Calculated properties

- H2ZrTeO6 (space group R-3), pressure: 8 GPa: r²SCAN mean atomic volume 9 Å³/atom
- α-quartz silica (space group P3_221), -1.2% [0001] uniaxial strain: SevenNet-0+D3(BJ) (machine-learned potential) mean atomic volume 13 Å³/atom [expt.: unstrained SiO2 (P3221): volume = 12.56 Å³/atom (diffraction)]
- CsGaOSe (space group Pmm2), at 4 GPa: SevenNet-l3i5 (machine-learned potential) mean atomic volume 24 Å³/atom
- Cu3Se2 (space group Cmm2): r²SCAN mean atomic volume 17 Å³/atom [expt.: Cu3Se2 (P-421m): volume = 17.56 Å³/atom (diffraction)]